Simulation summary

[PET-MAD-S 1.6 (machine-learned potential)] La2F3Br3 [P-6] (remark: without LO-TO splitting): top zone-centre optical mode = 339 1/cm
[GGA-PBEsol] epsilon-FeSi [P213], -4.5% uniaxial strain along [111] (remark: without LO-TO splitting): top zone-centre optical mode = 523 1/cm [measured: unstrained FeSi (cubic B20, P213): highest zone-centre phonon = 454 cm⁻¹ (single crystal, 4 K, far-infrared reflectivity)]
[SevenNet-0 (machine-learned potential)] Ta2CN [P-6m2], uniaxial [0001] strain of +2.4%, laterally clamped (remark: without LO-TO splitting): top zone-centre optical mode = 572 1/cm
[PET-OMAD-S (machine-learned potential)] zinc indium sulfide (ZnIn2S4) [I-4] (remark: without LO-TO splitting): top zone-centre optical mode = 322 1/cm
[GGA-PBEsol] MoW2N3 [P-6m2] (remark: without LO-TO splitting): top zone-centre optical mode = 501 1/cm
[MACE-MPA-0 (machine-learned potential)] Mn4Bi3As [P-6m2] (remark: without LO-TO splitting): top zone-centre optical mode = 215 1/cm
[r²SCAN] YbSi [Cmcm], uniaxial [100] strain of +1.6%, laterally clamped (remark: without LO-TO splitting): top zone-centre optical mode = 389 1/cm
[PET-MAD-S 1.6 (machine-learned potential)] PbGe [F-43m] (remark: without LO-TO splitting): top zone-centre optical mode = 189 1/cm
[PET-MAD-S 1.6 (machine-learned potential)] Cu2AuAsTe4 [P-42m] (remark: without LO-TO splitting): top zone-centre optical mode = 186 1/cm
[GGA-PBE] scheelite strontium tungstate, pressurized to 4 GPa (remark: without LO-TO splitting): top zone-centre optical mode = 912 1/cm [measured: SrWO4 (I41/a) at ambient pressure: highest zone-centre phonon = 921 cm⁻¹ (room-temperature Raman scattering)]
[GGA-PBEsol] CdI2-type palladium ditelluride, pressurized to 6 GPa (remark: without LO-TO splitting): top zone-centre optical mode = 200 1/cm
[PET-OMat-S (machine-learned potential)] RuNbTiHfN4 [P2/m] (remark: without LO-TO splitting): top zone-centre optical mode = 602 1/cm